First-principles data

According to PBE, La$_{2}$S$_{2}$Te [I4/mmm, No. 139] (2 GPa) (remark: doubtful) has an average electron effective mass of 0.43 m₀.

According to PBEsol, HFeSe$_{2}$ [Cmcm, No. 63] has a cell parameter a of 3.499 Å, a cell parameter along the b axis of 15.75 Å, a cell parameter along the c axis of 4.628 Å, a density of 5.593 g/cm3 and a mean NN distance of 2.048 Å.

At the PBEsol level, Ta4Co6RhCu [Cm] (at 3 GPa) shows an atomic volume of 12.6 A^3/atom.

According to PBEsol, Cs2TiPCl [P-6m2, hexagonal] has a magnetic moment per atom of 0.38 μB/atom.

At the PBE level, ScIn3N4 [P3m1] shows an atomic volume of 15.7 A^3/atom.

According to MACE-MPA-0+D3(BJ) (machine-learned potential), Hg3Zn3SeTe5 [P3m1] has an atomic volume of 30.9 A^3/atom.

At the r²SCAN level, a sheet of Cd3ZnCl8 shows an ionization potential (IP) of 8.12 eV.

According to LAK, ZrSiC$_{2}$ [P3m1, No. 156] has a hole conductivity effective mass (directional harmonic mean) of 0.821 m₀.

At the MACE-MPA-0 (machine-learned potential) level, LuVHg [Fmm2] (-3% biaxial strain in the (010) plane) shows a strain-induced change in total energy of 17.73 meV atom⁻¹ and an average in-plane normal stress (+ tensile, − compressive) of -5.004 GPa.

At the PBE level, Hf$_{2}$TiCrN$_{4}$ [P2/m, No. 10] ((100)-plane biaxial strain: +0.5%) shows a maximum first-shell bond length around nitrogen of 2.237 Å and an ε$_{⊥}$ (normal to the (100) plane) of -0.387 %.

According to PBEsol, RuIr [C2/m, No. 12] has a mean distance d$_{avg}$ of the 12 nearest atoms from the Ir site of 2.689 Å.

According to r²SCAN, Y$_{4}$P$_{2}$Se$_{3}$ [P$\bar{6}$m2, No. 187] (fixed Y$_{4}$P$_{2}$S$_{3}$ cell) has a mean NN distance of 2.735 Å and a mean distance d$_{avg}$ of the 4 nearest atoms from the Se site of 2.669 Å.

At the PET-MAD-S 1.6 (machine-learned potential) level, ZrTi$_{3}$Si$_{2}$Ge$_{2}$ [Pmmm, No. 47] (remark: without LO-TO splitting) shows a highest optical phonon frequency at Γ of 344 cm^-1.

At the HSE06@PBE level, Pd$_{3}$Nb$_{2}$Se$_{8}$ [Pbam, No. 55] shows a theoretical E$_{gap}$ of 1.05 eV.

According to optB88-vdW, delta2-MoN has an atomic volume of 10.1 A^3/atom. Experiment gives MoN (P63mc) a volume of 10.01 Å³/atom (diffraction).

At the PBEsol level, LaFeO$_{3}$ [R$\bar{3}$c, No. 167] (8 GPa) shows a magnetic moment per atom of 0.54 μB/atom. In the lab, LaFeO3 (orthorhombic perovskite, Pnma) at ambient pressure shows a saturation moment per atom of 0.0088 μB (single crystal, in a saturating field, weak ferromagnetic moment of canted antiferromagnet, bulk).

At the PET-OMat-S (machine-learned potential) level, cubic WO$_{3}$ ((001)-plane biaxial strain: -0.5%) (remark: without LO-TO splitting) shows a highest optical phonon frequency at Γ of 646 cm^-1.

According to r²SCAN, MnZnSnO$_{4}$ [Pnma, No. 62] has a magnetic moment per atom of 0.00 μB/atom.

At the MACE-MPA-0 (machine-learned potential) level, SnSi4C [Cm] shows a bulk modulus B$_{0}$ of 71 GPa.

According to PBE, KYZr2O6 [P4/mmm] has a theoretical direct band gap of 3.035 eV.

According to WC, Zr$_{2}$SiGe [Pmmm, No. 47] (remark: doubtful: it includes the strain energy of another functional's geometry) has a formation energy of -0.64 eV atom⁻¹.

According to PBEsol, a two-dimensional crystal of In$_{2}$TeSe has a hole conductivity effective mass (directional harmonic mean) of 0.212 m₀ and a mean in-plane stiffness (2D Young's modulus) of 46.69 N/m.

At the r²SCAN level, ZnCdW$_{2}$O$_{8}$ [P2, No. 3] (under uniaxial strain of +1.6% in the [100] direction) shows a maximum first-shell bond length around tungsten of 2.103 Å and a mean lateral strain ε$_{lat}$ of -0.527 %.

At the HSE06 level, InN ((0001)-plane biaxial strain: +1.5%) shows a theoretical E$_{gap}$ of 0.62 eV. As measured, unstrained InN (P63mc) has a band gap of 0.7 eV (approximate).

At the LDA level, CdZnSSe [Pmm2, No. 25] ((010)-plane biaxial strain: +2%) shows a strain-induced change in total energy of 6.130 meV atom⁻¹ and an average in-plane normal stress (+ tensile, − compressive) of 2.103 GPa.

At the PBE level, AgCo [R$\bar{3}$m, No. 166] (fixed RhCo cell) shows an electronic density of states near the Fermi level (within about 0.2 eV) of 1.078 states/eV per atom, a mean Fermi velocity ⟨v$_{F}$⟩ of 3.301 10⁵ m/s, a spin polarisation near the Fermi level of -73.83 % and a largest on-site spin moment of 1.656 μB.

At the PBE level, In$_{2}$NP [R3m, No. 160] shows an atomic volume of 21.0 A^3/atom.

At the PET-MAD-S 1.6 (machine-learned potential) level, SnPb2Ge3 [I-4m2] (+3% uniaxial strain along [100]) shows a strain-induced change in total energy of 4.782 meV atom⁻¹ and a σ (uniaxial, tension positive) of 1.715 GPa.

According to PBE, Li$_{2}$MgCo [P$\bar{4}$2m, No. 111] has a cell parameter a of 5.923 Å and a cell parameter along the c axis of 7.014 Å.

According to PBEsol, Co$_{2}$NiSi$_{6}$ [I4/mmm, No. 139] ((001) in-plane biaxial strain of +2.4%, no out-of-plane cell relaxation) has an electronic density of states near the Fermi level (within about 0.2 eV) of 0.259 states/eV per atom, a strain-induced change in total energy of 17.34 meV atom⁻¹ and an average in-plane normal stress (+ tensile, − compressive) of 8.648 GPa.

According to r²SCAN, BaCaNb2O6 [P4/mmm] has an atomic volume of 13.3 A^3/atom.

According to bond-order (force field), Cd2ZnTe3 [I-4m2] (-1% uniaxial strain along [001]) has a lowest optical phonon frequency at Γ (imaginary shown as negative) of 60.24 cm^-1.